InGaAsSb (space group No. 25)
functional: PBE+D3
average volume per atom: 29.1 Å3/atom

MnCoC2O6 (space group R-3)
functional: PBE
average volume per atom: 10.0 Å3/atom

RbAgVF6 (space group No. 74)
functional: PBE+U
average volume per atom: 17.1 Å3/atom

HfZrSe4 (space group No. 164), biaxially strained by -1% in the (0001) plane
functional: PBE+D3(BJ)
average volume per atom: 23.9 Å3/atom

Ce4AuCdCu2 (space group No. 47)
functional: PET-OMat-S (machine-learned potential)
average volume per atom: 22.5 Å3/atom

CoAuSn8 (space group No. 21)
functional: PBE
average volume per atom: 24.9 Å3/atom

3C-carborundum (space group No. 216), pressurized to 10 GPa
functional: PW91
average volume per atom: 10.1 Å3/atom
experimental value: SiC (F-43m) at ambient pressure: volume 10.35 Å³/atom (diffraction)

LiMgPt4 (space group No. 174), biaxially strained by +2.4% in the (0001) plane
functional: MACE-MPA-0 (machine-learned potential)
average volume per atom: 15.6 Å3/atom

Ba2HfZrO6 (space group P4/mmm), at 1.5 GPa
functional: PBEsol
average volume per atom: 14.3 Å3/atom

cubic perovskite lead metastannate
functional: PBE
average volume per atom: 14.0 Å3/atom
experimental value: PbSnO3 (Fd-3m): volume 15.39 Å³/atom (diffraction)

PdNi (space group No. 187)
functional: CHGNet 0.3.0 (machine-learned potential)
average volume per atom: 13.4 Å3/atom

niobium monoarsenide (NbAs) (space group No. 109), biaxially strained by +2% in the (001) plane
functional: PBE
average volume per atom: 18.2 Å3/atom
experimental value: unstrained NbAs (I41md): volume 17.39 Å³/atom (diffraction)

PbTaTe3 (space group No. 194), pressurized to 3 GPa
functional: PBEsol
average volume per atom: 27.4 Å3/atom

InGaAlP3 (space group Cm), at 1 GPa
functional: PBEsol+D3(BJ)
average volume per atom: 21.4 Å3/atom

Co2Ni2GeSi3 (space group No. 6), biaxially strained by -0.5% in the (001) plane
functional: PET-OMat-S (machine-learned potential)
average volume per atom: 12.3 Å3/atom

MgCd7O8 (space group No. 160)
functional: PBEsol+D3
average volume per atom: 15.4 Å3/atom

Hf2TiCrN4 (space group P2/m), +3% biaxial strain in the (100) plane
functional: MACE-MPA-0 (machine-learned potential)
average volume per atom: 10.8 Å3/atom

SnGeSi6 (space group No. 160), pressurized to 2 GPa
functional: PET-MAD-S 1.6 (machine-learned potential)
average volume per atom: 21.6 Å3/atom

Co6Ge2Si (space group P-6)
functional: PET-OMat-S (machine-learned potential)
average volume per atom: 11.5 Å3/atom

HfTi3N4 (space group No. 221)
functional: PET-OMAD-S (machine-learned potential)
average volume per atom: 9.9 Å3/atom

2H-tungsten(IV) selenide, [1-100] axis strained uniaxially by +1%
functional: SevenNet-l3i5+D3(BJ) (machine-learned potential)
average volume per atom: 20.1 Å3/atom
experimental value: unstrained WSe2 (P63/mmc): volume 20.26 Å³/atom (diffraction)

Ag (space group Fm-3m)
functional: PBE
average volume per atom: 17.9 Å3/atom
experimental value: volume 17.06 Å³/atom (diffraction)

alpha-VSO5, NM calculation
functional: PBEsol
average volume per atom: 11.5 Å3/atom
experimental value: VSO5 (P4/n): volume 11.48 Å³/atom (diffraction)

CoNi4Si10 (space group No. 71), [001] axis strained uniaxially by +3%
functional: PW91
average volume per atom: 13.6 Å3/atom

Hf2ZrMoN4 (space group P4mm), at 6 GPa
functional: r2SCAN
average volume per atom: 11.2 Å3/atom

α-Ti3C2Si, biaxially strained by +2.4% in the (0001) plane
functional: LDA
average volume per atom: 11.9 Å3/atom
experimental value: unstrained Ti3C2Si (P63/mmc): volume 11.96 Å³/atom (diffraction)

paraguanajuatite (dibismuth triselenide), biaxially strained by -2% in the (0001) plane
functional: GFN1-xTB (tight binding)
average volume per atom: 25.3 Å3/atom
experimental value: unstrained Bi2Se3 (R-3m): volume 28.38 Å³/atom (diffraction)

MnFePt2 (space group Pmmm), -0.8% uniaxial strain along [010]
functional: PBE
average volume per atom: 14.2 Å3/atom

Mo2SSe3 (space group No. 156), [0001] axis strained uniaxially by +3.6%
functional: LDA
average volume per atom: 19.6 Å3/atom

YMn3Nb3Ge6 (space group No. 183), biaxially strained by -1.6% in the (0001) plane
functional: MACE-MPA-0 (machine-learned potential)
average volume per atom: 16.9 Å3/atom

Ge3Sn (space group No. 115), [110] axis strained uniaxially by +2.4%
functional: PBE
average volume per atom: 27.2 Å3/atom

1T-tantalum(IV) selenide, biaxially strained by -4.5% in the (0001) plane
functional: PBE+D3(BJ)
average volume per atom: 19.6 Å3/atom
experimental value: unstrained TaSe2 (P63/mmc): volume 21.58 Å³/atom (diffraction)